Q: What does DFT (PBEsol) give for Ag8In (I4/mmm, no. 139)?
A: The E_f is -0.03 eV per atom.

Q: What does DD-PBE0 give for MgSnH6 (R-3, no. 148)?
A: The theoretical minimum vertical band gap is 2.339 eV.

In the lab, unstrained SrVO3 (Pm-3m) shows a volume of 11.35 Å³/atom (diffraction).
Task: estimate the DFT (PBEsol) result for cubic SrVO3 (+1% uniaxial strain along [110]).
Answer: mean atomic volume 11.2 Å³ per atom

Task: estimate the PET-MAD-S 1.6 (machine-learned potential) result for Mg2Au2Ga (Immm, no. 71).
Answer: mean atomic volume 18.8 Å³ per atom

Q: What does DFT (PBEsol) give for Sr2Pb2SiGe (Imma)?
A: The theoretical band gap is 0.00 eV.

Q: What does LDA (VWN) give for a two-dimensional structure of Nb2S3Te?
A: The electronic DOS in a window of about ±0.2 eV centered on the Fermi energy is 0.844 states/eV per atom.

Q: What does DFT-LDA give for L12 Cu3Ag?
A: The E_f is 0.10 eV per atom.

Q: What does PET-MAD-S 1.6 (machine-learned potential) give for Sc2S2Te (Immm, no. 71) (-1.5% biaxial strain in the (001) plane)?
A: The strain energy Es is 4.456 meV/atom and the average in-plane stress (σxx + σyy)/2 (tensile > 0) is -1.974 GPa.

Q: What does LDA (VWN) give for U2Co3Si (P63/mmc)?
A: The magnetic moment is 0.00 μ_B/atom.

Q: What does optB88-vdW give for Cr3Al4In4 (Cm, no. 8) (remark: not the ground state)?
A: The magnetic moment is 0.66 μ_B/atom.

Q: What does HSEsol give for In3AlN2As2 (Pmm2, no. 25)?
A: The theoretical band gap is 0.00 eV.

Q: What does DFT (PBEsol) give for MnNiS2O8 (P-3m1) (remark: doubtful)?
A: The me* is 4.28 m_0.

Q: What does rMS-RPBEl give for Ti3Co4Ag (R-3m, no. 166)?
A: The mean atomic volume is 13.0 Å³ per atom.

Task: estimate the rVV10 result for Fe5B2 (Cmmm).
Answer: magnetic moment 1.47 μ_B/atom

Q: What does optB88-vdW give for IrAlF6 (R-3, no. 148)?
A: The theoretical minimum vertical band gap is 2.230 eV.

Q: What does DFT-LDA give for melilite-type Ca2MgSi2O7?
A: The theoretical minimum vertical band gap is 4.895 eV.

Q: What does r2SCAN meta-GGA give for Ru6HfGe4 (P-6m2, no. 187)?
A: The B0 is 225 GPa.

Q: What does HSE12 give for Ti2TaNbCo12 (P4/mmm, no. 123)?
A: The electronic DOS in a window of about ±0.4 eV centered on the Fermi energy is 0.189 states/eV per atom.

Task: estimate the DFT-LDA result for Ti5Co2 (C2/c, no. 15) (at 10 GPa) (remark: doubtful: the cell's symmetry or starting geometry may have kept it from a lower structure).
Answer: electronic DOS in a window of about ±0.4 eV centered on the Fermi energy 1.071 states/eV per atom

Q: What does HSE06 hybrid DFT give for FeCo2Ni (I-4m2, no. 119) (+0.8% biaxial strain in the (001) plane)?
A: The magnetic moment is 1.88 μ_B/atom.

Task: estimate the rev-vdW-DF2 result for Li2TeBr6 (R-3, no. 148).
Answer: B0 16 GPa

Q: What does HSE06 hybrid DFT give for HgMnSeTe (P3m1, no. 156)?
A: The largest atomic spin magnetic moment is 4.562 Bohr magnetons.

In the lab, unstrained Xe (Fm-3m) shows a band gap of 9.3 eV (exciton series limit in absorption and reflection).
Q: What does HISS give for Xe (P6_3/mmc, no. 194) (-3.6% biaxial strain in the (0001) plane, other dimensions held)?
A: The theoretical minimum vertical band gap is 7.836 eV.

Q: What does AM05 give for InGa3P2As2 (P3m1)?
A: The mean atomic volume is 23.2 Å³ per atom.

Q: What does PET-OMAD-S (machine-learned potential) give for Cd3AsCl3 (Pm, no. 6) (remark: without LO-TO splitting)?
A: The highest Γ-point phonon frequency is 253 cm-1.

Task: estimate the r2SCAN meta-GGA result for YScSe2O6F2 (Pm, no. 6) (+0.8% biaxial strain in the (010) plane).
Answer: cell length a 4.287 Å, b 6.828 Å, c lattice constant 6.478 Å, D_calc 3.743 g/cm^3, mean nearest-neighbour distance 1.847 Å and shortest Y–neighbor distance in the first coordination shell 2.142 Å

Q: What does EAM (force field) give for PdCu3Au (Cm)?
A: The mean atomic volume is 13.6 Å³ per atom.

Task: estimate the r2SCAN meta-GGA result for Ga2Al2N3As (Cm, no. 8).
Answer: mean atomic volume 13.5 Å³ per atom

Q: What does DFT-LDA give for FeMnPtAu5 (Pmm2)?
A: The magnetic moment is 0.90 μ_B/atom.

Q: What does HSE06 hybrid DFT give for Zr2PdAuGa2 (P3m1, no. 156) (P3m1 order with 50% unlike pairs)?
A: The electronic DOS in a window of about ±0.4 eV centered on the Fermi energy is 0.433 states/eV per atom.

Task: estimate the r2SCAN+D3(BJ) result for MoH3F3 (R3m, no. 160).
Answer: mean atomic volume 8.2 Å³ per atom

Task: estimate the DFT (PBEsol) result for MgZnSe2 (P3m1, no. 156) (+4.5% uniaxial strain along [0001], other dimensions held).
Answer: harmonic average of the effective mass of holes over crystal directions 0.345 m_0, strain energy Es 14.00 meV/atom and stress along the uniaxial loading direction (positive for tension) 4.126 GPa